Calculated properties

Calculations on Rb3Ti3O(PO4)3(P2O7) (Pca21) with DFT (PBEsol) yield a mean atomic volume of 13.9 A^3/atom.
Calculations on CsVO₃ (Pbcm, no. 57) with r2SCAN+rVV10 yield a mean atomic volume of 18.6 A^3/atom. Experiment gives CsVO3 (Pbcm) a volume of 19.11 Å³/atom (diffraction).
Calculations on chalcanthite (CuSO₄·5H₂O) with SCAN yield a mean atomic volume of 8.4 A^3/atom. Experimentally, it has a volume of 8.72 Å³/atom (diffraction).
Calculations on red bronze KMo₃O₉ (C2/m, no. 12) with vdW-DF2 yield a mean atomic volume of 14.6 A^3/atom. When it is measured, the volume is 13.59 Å³/atom (diffraction).